Computed values

Calculations on SeF4 [P21] with r²SCAN+D3(BJ) (remark: doubtful: it relaxed to a cell whose proportions differ from the given one's by over 8%; without LO-TO splitting) yield a highest Γ-point phonon frequency of 722 cm^-1.

Calculations on the copper titanium selenide Cu$_{2}$TiSe$_{3}$ [C2/m, monoclinic] with r2SCAN (remark: without LO-TO splitting) yield a highest Γ-point phonon frequency of 319 cm^-1.

With PBEsol, we obtain for the barium magnesium telluride Ba$_{4}$MgTe$_{5}$ [R$\bar{3}$m, rhombohedral] (remark: without LO-TO splitting) a highest Γ-point phonon frequency of 198 cm^-1.

Calculations on A15 trichromium silicide (-3% isotropic strain within the (111) plane) with PBEsol (remark: without LO-TO splitting) yield a highest Γ-point phonon frequency of 462 cm^-1.

Calculations on D0a NbNi$_{3}$ (+0.8% isotropic strain within the (010) plane) with r2SCAN (remark: without LO-TO splitting) yield a highest Γ-point phonon frequency of 264 cm^-1.

Calculations on CsCl-type rhodium aluminide with PBEsol (remark: without LO-TO splitting) yield a highest Γ-point phonon frequency of 290 cm^-1.

Calculations on TaAu$_{5}$ intermetallic [P4/mmm, tetragonal] with HSE06 (remark: without LO-TO splitting) yield a highest Γ-point phonon frequency of 167 cm^-1.

Calculations on ordered Cd$_{0.8}$Hg$_{0.2}$S$_{0.2}$Se$_{0.8}$ [R3m, rhombohedral] (+0.8% isotropic strain within the (0001) plane) with Stillinger-Weber (force field) (remark: without LO-TO splitting) yield a highest Γ-point phonon frequency of 354 cm^-1.

With MACE-MPA-0 (machine-learned potential), we obtain for BaPO3 [R3m] (remark: without LO-TO splitting) a highest Γ-point phonon frequency of 1128 cm^-1.

Calculations on gallium sesquisulfide (Ga$_{2}$S$_{3}$) [I4$_{1}$md, tetragonal] with PBEsol (remark: without LO-TO splitting) yield a highest Γ-point phonon frequency of 395 cm^-1. When Ga2S3 (Cc) is measured, the highest zone-centre phonon is 411 cm⁻¹ (powder, infrared spectroscopy).

With PET-OMAD-S (machine-learned potential), we obtain for In$_{2}$Ni$_{3}$Se$_{2}$ shandite (-2.25% isotropic strain within the (11$\bar{2}$0) plane) (remark: without LO-TO splitting) a highest Γ-point phonon frequency of 344 cm^-1.

With MACE-MPA-0 (machine-learned potential), we obtain for NiAg$_{8}$ intermetallic [I4/mmm, tetragonal] (remark: without LO-TO splitting) a highest Γ-point phonon frequency of 148 cm^-1.

With PET-OMat-S (machine-learned potential), we obtain for LaNi2Ge [R-3m] (remark: without LO-TO splitting) a highest Γ-point phonon frequency of 247 cm^-1.

Calculations on Ga$_{2}$MgN$_{4}$Si [I$\bar{4}$2m, tetragonal] (+3% isotropic strain within the (001) plane) with PBEsol (remark: without LO-TO splitting) yield a highest Γ-point phonon frequency of 788 cm^-1.

With r2SCAN, we obtain for YSc2InN4 [P4/mmm] (+2% biaxial strain in the (001) plane) (remark: without LO-TO splitting) a highest Γ-point phonon frequency of 551 cm^-1.

With r2SCAN, we obtain for Pb2LaS3 [P-3m1] (remark: without LO-TO splitting) a highest Γ-point phonon frequency of 216 cm^-1.

With PBEsol, we obtain for C$_{5}$MoSi$_{3}$W [R3m, rhombohedral] (remark: without LO-TO splitting) a highest Γ-point phonon frequency of 803 cm^-1.

With HSE12s, we obtain for NbVRu$_{2}$ intermetallic [P4/mmm, tetragonal] (remark: without LO-TO splitting) a highest Γ-point phonon frequency of 262 cm^-1.

Calculations on Br$_{5}$Fr$_{2}$NbSe [I4mm, tetragonal] with PET-MAD-S 1.6 (machine-learned potential) (remark: without LO-TO splitting) yield a highest Γ-point phonon frequency of 338 cm^-1.

Calculations on the titanium gallium carbide Ti$_{6}$Ga$_{2}$C [P4/mmm, tetragonal] (+2% [001] uniaxial strain) with PET-MAD-S 1.6 (machine-learned potential) (remark: without LO-TO splitting) yield a highest Γ-point phonon frequency of 738 cm^-1.

With SevenNet-l3i5 (machine-learned potential), we obtain for Rh$_{2}$Co$_{3}$Ni intermetallic [C2/m, monoclinic] (remark: without LO-TO splitting) a highest Γ-point phonon frequency of 312 cm^-1.

With r2SCAN, we obtain for SnHfSiGeO7 [P1] (-3.6% uniaxial strain along [001], other dimensions held) (remark: without LO-TO splitting) a highest Γ-point phonon frequency of 968 cm^-1.

With PBEsol, we obtain for RbSc2Cl7 [Cmmm] (+3% biaxial strain in the (001) plane) (remark: without LO-TO splitting) a highest Γ-point phonon frequency of 274 cm^-1.

With HSE06, we obtain for Sc3N2 [P-3m1] (remark: without LO-TO splitting) a highest Γ-point phonon frequency of 552 cm^-1.

With MACE-MPA-0 (machine-learned potential), we obtain for strontium orthostannate (Sr$_{2}$SnO$_{4}$) [Cmce, orthorhombic] (pressure: 10 GPa) (remark: without LO-TO splitting) a highest Γ-point phonon frequency of 816 cm^-1.

Calculations on the barium copper nickel oxide Ba$_{2}$CuNiO$_{4}$ [C2/m, monoclinic] with SevenNet-l3i5+D3(BJ) (machine-learned potential) (remark: without LO-TO splitting) yield a highest Γ-point phonon frequency of 559 cm^-1.

With r2SCAN, we obtain for CGe$_{4}$Si$_{5}$ [R3m, rhombohedral] (-1% [0001] uniaxial strain) (remark: without LO-TO splitting) a highest Γ-point phonon frequency of 755 cm^-1.

With MACE-MPA-0 (machine-learned potential), we obtain for AuCu6Zn [P4/mmm] (remark: without LO-TO splitting) a highest Γ-point phonon frequency of 211 cm^-1.

Calculations on the tungsten ruthenium silicide WRu$_{3}$Si$_{4}$ [R3, rhombohedral] with SevenNet-l3i5 (machine-learned potential) (remark: without LO-TO splitting) yield a highest Γ-point phonon frequency of 414 cm^-1.

Calculations on Lu2CrO6 [I-42m] with HSE06 (remark: without LO-TO splitting) yield a highest Γ-point phonon frequency of 1005 cm^-1.

Calculations on GaNbO4 [C2/m] (-0.75% biaxial strain in the (001) plane) with r2SCAN (remark: without LO-TO splitting) yield a highest Γ-point phonon frequency of 921 cm^-1.

With r2SCAN, we obtain for the cesium potassium cobalt hydride Cs$_{2}$KCoH$_{6}$ [Fm$\bar{3}$m, cubic] (remark: without LO-TO splitting) a highest Γ-point phonon frequency of 1705 cm^-1.